Computed values

Compound & Theory & Formation energy [eV/atom] & experiment \\
\hline
rhombohedral aluminium carbide & LDA & -0.14 & formation enthalpy = -207.3 kJ/mol (298 K, solution calorimetry in hydrochloric acid) \\